| Formula | Symmetry | System | Method | Remark | Result | experimental value |
|---|---|---|---|---|---|---|
| BaMg₂Zn | R3m, #160 | - | MACE-MPA-0 (machine-learned potential) | - | lowest optical phonon frequency at Γ (imaginary shown as negative) 73.17 cm-1 | - |
| AlLaZnIn₂ | I4mm, #107 | - | DFT (r2SCAN) | - | electrical resistivity at 300 K 20.4 uOhm cm | - |
| Zr₂N₂Se | P6₃/mmc, #194 | +1% (0001) biaxial strain, out-of-plane dimension fixed | HISS | - | lowest optical phonon frequency at Γ (imaginary shown as negative) 70.75 cm-1 | - |
| ZrTiGe | P6̄2m, #189 | - | DFT (LDA) | - | mean atomic volume 17.2 Å3/atom | - |
| HfTi₂Os₃Al₆ | Imm2, #44 | - | vdW-DF3-opt1 | - | mean atomic volume 14.8 Å3/atom | - |
| Pd2AgZn | Fm-3m | at 16 GPa | hybrid DFT (HSE06) | - | theoretical band gap 0.00 eV | - |
| Li₄CdN₂ | R3̄m, #166 | - | PET-OMat-S (machine-learned potential) | - | elastic constant C44 35.15 GPa; Hill-averaged Poisson ratio 0.222; vL (polycrystal) 5.796 km s⁻¹; S-wave velocity of the polycrystalline material 3.466 km s⁻¹; Debye temperature from elastic constants 509.8 K | - |
| fcc Ir | Fm-3m | - | GFN1-xTB (tight binding) | - | mean atomic volume 15.3 Å3/atom | volume = 14.15 Å³/atom (diffraction) |
| Pd3PtS8 | P-3m1 | - | HSE06+D3(BJ) | doubtful: it includes the strain energy of another functional's geometry | mixing energy relative to PdS₂ and PtS₂ in the P3̄m1 structure 2.803 meV/atom | - |
| KNa2Au3SbP | R3m | - | PET-OMAD-S (machine-learned potential) | - | lowest optical phonon frequency at Γ (imaginary shown as negative) 44.12 cm-1 | - |
| SnSiP2 | I-42d | - | DFT (PBEsol) | without LO-TO splitting | highest optical phonon frequency at Γ 483 cm-1 | - |
| VWO5 | Amm2 | on the lattice of RuWO5 | MACE-MPA-0 (machine-learned potential) | without LO-TO splitting | highest optical phonon frequency at Γ 793 cm-1 | - |
| WGeSi | F222 | - | SevenNet-l3i5 (machine-learned potential) | doubtful: it relaxed to a cell whose proportions differ from the given one's by over 8% | mean atomic volume 14.8 Å3/atom | - |
| TiPdAl | P6₃/mmc, #194 | (0001) in-plane biaxial strain of +1% | r²SCAN+SOC | - | near-Fermi-level density of states (DOS, window half-width ≈ 0.2 eV) 0.677 states/eV per atom; E(ε) − E(0) 2.300 meV/atom; mean in-plane stress σ∥ (positive = tensile) 2.631 GPa | - |
| ZrWS₂Te₂ | P3m1, #156 | - | DFT (r2SCAN) | doubtful: it includes the strain energy of another functional's geometry | formation energy from the elements -0.78 eV per atom | - |
| InGa₂AlAs₄ | I4̄2m, #121 | - | rVV10 | - | mean atomic volume 25.4 Å3/atom | - |